First-principles data

| formula | space group | system | observed | theory | remark | cell volume per atom [Å^3/atom] |
|---|---|---|---|---|---|---|
| Ag8In3Au | R3m, No. 160 | - | - | r²SCAN | - | 19.8 |
| MnNi2Co | I4/mmm, No. 139 | - | - | MEAM (force field) | - | 11.3 |
| L11 PtCu | - | - | - | r²SCAN | - | 13.6 |
| GeSeTe | I212121 | - | - | r²SCAN | - | 32.2 |
| HgSnSeTe | P63mc, No. 186 | at 3 gigapascals | - | LDA | - | 27.9 |
| ordered Zr0.5Ti0.5NiGe | Pmn21, No. 31 | - | - | r²SCAN | - | 14.7 |
| Ag7Cu | P4/mmm, No. 123 | -1% (110) biaxial strain | - | EAM (force field) | - | 16.3 |
| TiAlO3 | Pnma | +3% biaxial strain in the (001) plane | - | PET-OMat-S (machine-learned potential) | - | 9.7 |
| Ga2AlAs3 | Cmc21 | - | - | HSE | - | 22.8 |
| Sr2SnRuO6 | C2/m, No. 12 | - | - | GGA-PBEsol | - | 12.7 |
| tungsten(IV) selenide | P-6m2, No. 187 | - | WSe2 (P63/mmc): volume 20.15 Å³/atom (diffraction) | GFN1-xTB (tight binding) | doubtful: it relaxed to a cell whose proportions differ from the given one's by over 8% | 20.5 |
| Nb3Au | Pm-3n | - | volume 17.66 Å³/atom (diffraction) | GGA-PBEsol | - | 17.3 |